First-principles data

| formula | space group | system | functional | volume [Å³/atom] | experiment |
|---|---|---|---|---|---|
| Be3WN4 | P63mc | - | r2SCAN | 8.9 | - |
| SrO2 | C2/c, #15 | - | r2SCAN | 14.6 | SrO2 (I4/mmm): volume = 13.76 Å³/atom (diffraction) |
| Al3Au | Cmcm, #63 | non-spin-polarized | r2SCAN | 17.8 | - |
| Al2CoFe | P4/mmm, #123 | - | r2SCAN | 11.7 | - |
| V3ZnO6 | R3, #146 | - | r2SCAN | 9.9 | - |
| Mg2Ti2Pt3 | I4/mmm | - | PBEsol | 16.1 | - |
| Ge2Te5 | R-3m, #166 | - | r²SCAN+rVV10 | 28.3 | - |
| TiO(TeO3) | Pnma | - | r²SCAN+D4 | 14.0 | - |